DFT results

WMo7Se16 (Cm) by r2SCAN+rVV10 → theoretical electronic band gap 1.02 eV
Bi2FeO6 (P42/mnm) by HSE06 hybrid DFT → theoretical electronic band gap 0.00 eV
tetragonal SiS2 (I-42d) by DD-RSH-CAM → theoretical electronic band gap 5.02 eV
HgTi8Sn15O32 (Cm) by evGW0 → theoretical electronic band gap 2.36 eV
Hg2Cd2ZnSe5 (I-4m2) by HSE06 hybrid DFT → theoretical electronic band gap 0.75 eV
PbTiO4 (I41md) by HSE06 hybrid DFT → theoretical electronic band gap 2.52 eV
Cs3Sb2Cl9 (Pnma) by HSE06 hybrid DFT → theoretical electronic band gap 2.93 eV; vs experiment: optical gap 2.98 eV (orthorhombic beta phase, UV-vis diffuse reflectance)
In31MoTe16S32 (Cm) by HSE06 hybrid DFT → theoretical electronic band gap 1.60 eV
Ag2CdSiSe3S (Cm) by DD-r2SCANH with spin-orbit coupling → theoretical electronic band gap 1.78 eV
Ag8Cd4SnSi3Te8Se8 (C2) by G0W0 with spin-orbit coupling → theoretical electronic band gap 1.10 eV
ScNb3O9 (P21/m) by HSE06 hybrid DFT → theoretical electronic band gap 4.93 eV
Mg7ZnNi16O32 (I-42m) by r2SCAN+U → theoretical electronic band gap 0.20 eV
GdAuAl2 (Cmcm) by r2SCAN meta-GGA → theoretical electronic band gap 0.00 eV
stannite Cu2CdSiTe4 (I-42m) by HSE06 hybrid DFT → theoretical electronic band gap 1.30 eV
SrSb2S4 (P21/c) by HSE06 hybrid DFT → theoretical electronic band gap 2.09 eV
Mg26SnSe27 (Fm-3m) by B3LYP → theoretical electronic band gap 2.69 eV
C5H9ON (P21/c) by HSE06 hybrid DFT → theoretical electronic band gap 6.03 eV
Cd2ZnO3 (Cmc21) by HSE06 hybrid DFT → theoretical electronic band gap 1.42 eV
Hf7TiO16 (P1) by HSE06 hybrid DFT → theoretical electronic band gap 4.90 eV
CrB-type molybdenum monoboride by r2SCAN+rVV10 → theoretical electronic band gap 0.00 eV; vs experiment: band gap 0 eV (β, metallic, no gap)
AlGeTe (R-3m) by an optimally tuned hybrid with spin-orbit coupling → theoretical electronic band gap 1.26 eV
thallium gallium telluride (I4/mcm) by HSE06 hybrid DFT → theoretical electronic band gap 1.01 eV; vs experiment: band gap 0.84 eV (thermal gap from electrical transport)
ScTiNi2Sn2 (R3m) by r2SCAN meta-GGA → theoretical electronic band gap 0.00 eV
Ho4Ni10Al21 (C2/m) by r2SCAN meta-GGA (remark: 4f levels left out) → theoretical electronic band gap 0.00 eV
SrCdSiSe4 (Ama2) by HSE06 hybrid DFT → theoretical electronic band gap 3.05 eV
CdZn2Te2S (Cmc21), start: r²SCAN by GW (G0W0 from r2SCAN) → theoretical electronic band gap 2.45 eV
Zr4C2O (C2/m) by r2SCAN+rVV10 → theoretical electronic band gap 0.00 eV
FeIrO4 (I41md) by HSE06 hybrid DFT → theoretical electronic band gap 0.57 eV
In2Te2Se (R-3m) by HSE06 hybrid DFT → theoretical electronic band gap 0.00 eV
Hg3Cd8SnS12 (P1) by HSEsol → theoretical electronic band gap 1.13 eV
Ge3P4 (P-43m) by HSE06 hybrid DFT → theoretical electronic band gap 0.77 eV
Na2MgBr4 (Cmmm) by HSE06 hybrid DFT → theoretical electronic band gap 5.48 eV